[HSE06 hybrid DFT] Sc6Sn2S (space group P-3m1): theoretical energy band gap = 0.00 eV
[BEEF-vdW] Pd2P(111) surface (space group Fm-3m, no. 225), 13.0 Å thin film: theoretical energy band gap = 0.00 eV
[PBEsol+SOC] tetragonal PbTiO3, vanadium atom occupying a titanium lattice site, 25% V substitution: net spin magnetisation per cell = 0.994 Bohr magnetons, maximum local spin moment = 0.889 Bohr magnetons, max. abs. orbital moment on a single atom = 0.043 Bohr magnetons
[r2SCAN meta-GGA] ordered LaSe0.8S0.2(100) surface (space group I4/mmm, no. 139), 8.5 Å thin film (remark: doubtful): mean density of states in a window of roughly ±0.2 eV centred on E_F = 0.689 states/eV per atom
[PBEsol+DMFT] V2CoNiSi2 (space group P-4m2, no. 115), neutral missing cobalt atom, calculated in a cell of 24 atoms: maximum long-time d-shell magnetic moment in the paramagnetic phase = 0.398 Bohr magnetons, largest equal-time local magnetic moment of any d shell = 1.905 Bohr magnetons
[PBEsol+DMFT] full-Heusler MnCo2Al: maximum long-time d-shell magnetic moment in the paramagnetic phase = 3.190 Bohr magnetons, largest equal-time local magnetic moment of any d shell = 3.424 Bohr magnetons
[PET-OMAD-S+D3(BJ) (machine-learned potential)] Hf2Se3Te (space group Cm), neutral Se vacancy (site 2 of 6), 36-atom cell, from the pure elements: defect formation enthalpy ΔH_f = 3.44 eV
[r2SCAN meta-GGA] RbCoF3 (space group P4/mmm, no. 123), iron atom occupying a cobalt lattice site, site fraction 1/6 (remark: doubtful: the cells may be in different spin or electronic states, so their differences needn't come from the stated change): mean density of states in a window of roughly ±0.4 eV centred on E_F = 0.144 states/eV per atom
[BEEF-vdW] Ta2SnSe4 (space group Cm, no. 8), neutral missing selenium atom (3-fold site), 35-atom simulation cell, with respect to the elemental phases (remark: doubtful: it includes the strain energy of another functional's geometry): defect formation enthalpy ΔH_f = 2.09 eV
[DFT (PBEsol)] Ti8V4Pd3Au (space group Cm, no. 8): heat of formation = -0.32 eV atom⁻¹
[vdW-DF-cx] YPd3Au4(100) surface (space group Immm, no. 71), 9.9 Å thin film: mean density of states in a window of roughly ±0.2 eV centred on E_F = 0.367 states/eV per atom
[r2SCAN meta-GGA] Ba3AuGa (space group Fmmm, no. 69), neutral missing gallium atom, calculated in a cell of 30 atoms: mean density of states in a window of roughly ±0.4 eV centred on E_F = 0.834 states/eV per atom
[r2SCAN meta-GGA] Au3AgIn5(100) surface (space group I-4m2, no. 119), 6.9 Å thin film: γ_surf = 0.68 J m⁻²
[r2SCAN+SOC] B19 WIr (space group Pmma), (110) surface, 3.5 Å film: γ_surf = 3.33 J m⁻²
[r2SCAN meta-GGA] Ta2CN(110) surface (space group Cmc21, no. 36), 4.1 Å thin film: mean nearest-neighbour distance = 2.076 angstrom, slab thickness d between the centres of the outermost atoms = 2.977 angstrom, minimum interatomic distance = 2.016 angstrom
[DFT (PBEsol)] NbCo2 (space group P63/mmc), (10-10) surface, 12.2 Å film: magnetization M = 0.10 μB per atom
[MACE-MPA-0 (machine-learned potential)] TaWMo (space group Fmm2, no. 42): heat of formation = -0.09 eV atom⁻¹
[SOGGA] MnTiO3 (space group Pnma, no. 62) (remark: not the ground state): magnetization M = 1.00 μB per atom
[DFT (PBEsol)] FeCo3Ni2 (space group P3m1), (11-20) surface, 7.4 Å film: γ_surf = 2.80 J m⁻²
[DFT (PBEsol)] Zr3IrNi2Zn3 (space group P-62m), (10-10) surface, 18.3 Å film: γ_surf = 2.19 J m⁻²
[HISS] Y2C3N6 (space group C2/m, no. 12): theoretical largest E_g near the Fermi energy = 4.147 eV, theoretical energy gap between occupied and unoccupied states = 4.147 eV
[WC] Ir3Ni (space group P4/mmm, no. 123): mean density of states in a window of roughly ±0.2 eV centred on E_F = 1.088 states/eV per atom, mean carrier speed at the Fermi energy = 4.120 10⁵ m/s
[HSE06 hybrid DFT] Ba5Au2Ga (space group I4/mcm, no. 140), neutral missing barium atom (8-fold site), 32-atom simulation cell, with respect to the elemental phases (remark: doubtful: it includes the strain energy of another functional's geometry): defect formation enthalpy ΔH_f = 0.87 eV
[SevenNet-l3i5 (machine-learned potential)] Cs2TaBr2I4(110) surface (space group C2/m, no. 12), 6.4 Å thin film: γ_surf = 0.01 J m⁻²
[r2SCAN meta-GGA] Sc4In3AlN8 (space group Pmm2), C substituting for N (site 3 of 6), 1 in 16: substitution energy = 3.89 eV
[DFT (PBEsol)] WIr2Al (space group P4/mmm), (110) surface, 8.0 Å film: γ_surf = 3.16 J m⁻²
[HSE06+D3] Bi2Te3SeCl8 (space group P1, no. 1): alloy formation enthalpy from the P-1 parent compounds BiTe2Cl4 and BiSe2Cl4 = -7.049 meV atom⁻¹
[HSE06 hybrid DFT] Sn2SiGe3 (space group P1, no. 1), phosphorus atom occupying a germanium lattice site (site 3 of 6), site fraction 1/12 (remark: doubtful): substitution energy = 0.29 eV
[DFT (PBEsol)] Sn3P4 (space group R-3m): mean atomic volume = 23.9 Å³ per atom
[rev-vdW-DF2] Nb2MoSe2Te4 (space group P3m1, no. 156), chlorine atom occupying a selenium lattice site (site 1 of 2), site fraction 1/8 (remark: doubtful: the cells may differ in a second way, such as a distortion that only some of them made, so their differences needn't come from the stated change): mean density of states in a window of roughly ±0.4 eV centred on E_F = 0.725 states/eV per atom
[DFT-LDA] PuBi (space group Fm-3m, no. 225) (remark: not the ground state): mean density of states in a window of roughly ±0.2 eV centred on E_F = 5.192 states/eV per atom, mean carrier speed at the Fermi energy = 0.590 10⁵ m/s, degree of spin polarisation around E_F = 96.85 %, maximum local spin moment = 5.046 Bohr magnetons; vs experimental value: ordered moment = 0.5 μB (for Pu)
[HSE06 hybrid DFT] AuAg4In (space group Cmmm, no. 65): mean density of states in a window of roughly ±0.2 eV centred on E_F = 0.248 states/eV per atom